{"compound": "ordered ZnS0.5Te0.5", "space_group": "R3m", "method": "PBE0@PBE", "theoretical band gap [eV]": 1.90, "observed": "ZnS0.5Te0.5 (alloy): band gap = 2.36 eV"}
{"compound": "wurtzite CuCl", "system": "(11-20) face, 7.7 Å thin film", "method": "HSE06", "theoretical band gap [eV]": 3.12, "observed": "bulk CuCl (F-43m): band gap = 3.4 eV (0 K)"}
{"compound": "Zn3SeTe2", "space_group": "Imm2", "system": "(100) surface, 4.2 Å film", "method": "HSE06@PBE", "theoretical band gap [eV]": 3.31}
{"compound": "hexagonal Na3Bi", "space_group": "P63/mmc", "system": "(0001) face, 14.4 Å thin film", "method": "HSE06", "theoretical band gap [eV]": 0.46, "observed": "Na3Bi (P63/mmc): band gap = 0.3 eV (film, 2 layers, 5 K, scanning tunnelling spectroscopy)"}
{"compound": "NbSe2Br2", "space_group": "P-1", "method": "HSE06", "theoretical band gap [eV]": 1.74}
{"compound": "Hg2CdTe3", "space_group": "C2", "method": "PBE", "theoretical band gap [eV]": 0.66}
{"compound": "IrSn2", "space_group": "Fm-3m", "system": "(111) face, 7.3 Å thin film", "method": "r2SCAN", "theoretical band gap [eV]": 0.00, "observed": "bulk IrSn2 (Fm-3m): band gap = 0 eV (a metal, no gap)"}
{"compound": "ordered Bi2S1.5Se1.5", "space_group": "C2/m", "method": "PBE0@PBE", "theoretical band gap [eV]": 1.26}
{"compound": "WMoS3Se", "system": "sheet", "method": "GFN1-xTB (tight binding)", "theoretical band gap [eV]": 1.71}
{"compound": "Al3BAs4", "space_group": "R3m", "system": "(11-20) face, 9.6 Å thin film", "method": "rSCAN", "theoretical band gap [eV]": 0.71}
{"compound": "Ga4Al2As3P3", "space_group": "P1", "method": "GW (G₀W₀@PBEsol)", "theoretical band gap [eV]": 1.97}
{"compound": "PbHfSi3O9", "space_group": "P-6c2", "method": "r2SCAN", "theoretical band gap [eV]": 4.09}
{"compound": "beta-GaS", "space_group": "P63/mmc", "system": "two-dimensional crystal, 2-layer slab", "method": "rev-vdW-DF2", "theoretical band gap [eV]": 2.06, "observed": "GaS (2H hexagonal, P63/mmc): band gap = 2.7 eV (few layers, 5 layers, spectroscopic imaging ellipsometry)"}
{"compound": "Mg2ZnCd5O8", "space_group": "Cm", "method": "HSE06@PBE", "theoretical band gap [eV]": 1.90}
{"compound": "CrSi", "space_group": "P63/mmc", "system": "(11-20) face, 8.3 Å thin film", "method": "PBE", "theoretical band gap [eV]": 0.00, "observed": "bulk CrSi (P213): band gap = 0 eV (metallic, no gap)"}
{"compound": "ordered Mg0.75Zn0.25O", "space_group": "Pm-3m", "method": "PBE", "theoretical band gap [eV]": 2.19}
{"compound": "Sn2SiGe3", "space_group": "P3m1", "method": "WC", "theoretical band gap [eV]": 0.00}
{"compound": "YVSi2", "space_group": "Pmc21", "system": "(110) face, 9.2 Å thin film", "method": "PBEsol", "theoretical band gap [eV]": 0.00}
{"compound": "HfTi2Fe", "space_group": "P4/mmm", "method": "LDA", "theoretical band gap [eV]": 0.00}
{"compound": "jacobsite (MnFe2O4)", "method": "PBE+U", "remark": "not the ground state", "theoretical band gap [eV]": 0.00, "observed": "MnFe2O4 (Fd-3m): band gap = 1.5 eV (nanostructure, 6 nm, diffuse reflectance)"}
{"compound": "ordered W0.5Mo0.5Si2", "space_group": "Cmmm", "system": "(100) face, 6.7 Å thin film", "method": "LDA", "theoretical band gap [eV]": 0.00}
{"compound": "Ti3Se4", "space_group": "P63/m", "system": "(0001) face, 5.3 Å thin film", "method": "PBE", "theoretical band gap [eV]": 0.18, "observed": "bulk Ti3Se4 (C2/m): band gap = 0 eV (metallic, no gap)"}
{"compound": "Ga2NP", "space_group": "P3m1", "system": "(11-20) face, 5.3 Å thin film", "method": "PBEsol+D3(BJ)", "theoretical band gap [eV]": 1.04}
{"compound": "InGaAl4N6", "space_group": "Cm", "method": "HSE06@PBE", "theoretical band gap [eV]": 3.36}
{"compound": "AlPS4", "space_group": "I-4", "system": "(100) face, 5.5 Å thin film", "method": "r2SCAN", "theoretical band gap [eV]": 3.27}
{"compound": "Sb2Se2Te", "space_group": "R3m", "system": "sheet, 2 layers", "method": "rev-vdW-DF2", "theoretical band gap [eV]": 0.33}
{"compound": "Rb2PtC2", "space_group": "P-3m1", "system": "(11-20) surface, 11.0 Å film", "method": "r2SCAN", "theoretical band gap [eV]": 0.93}
{"compound": "AlP", "space_group": "C2/m", "method": "HSE06", "theoretical band gap [eV]": 1.32, "observed": "AlP (F-43m): band gap = 2.45 eV (300 K, indirect)"}
{"compound": "ordered Hg0.5Zn0.5Se", "space_group": "P63mc", "system": "(10-10) face, 11.0 Å thin film", "method": "PBE", "theoretical band gap [eV]": 0.57}
{"compound": "ferroelectric LiNbO3", "space_group": "R3c", "system": "(11-20) face, 7.7 Å thin film", "method": "PBE", "theoretical band gap [eV]": 2.90, "observed": "bulk LiNbO3 (trigonal, R3c): band gap = 4.0 eV"}
{"compound": "GaAlO3", "space_group": "R-3", "method": "LDA", "theoretical band gap [eV]": 4.06, "observed": "GaAlO3 (alloy, R-3c): band gap = 6.45 eV (film, XPS energy-loss onset)"}
{"compound": "bulk Janus 3R-MoSSe", "system": "two-dimensional crystal, 4-layer slab", "method": "HSE06", "remark": "doubtful: the step to a band edge, which was taken from another method's bands, may not hold here", "theoretical band gap [eV]": 0.25, "observed": "MoSSe (Janus 1H monolayer, P3m1): optical gap = 1.75 eV (monolayer, 77 K, photoluminescence)"}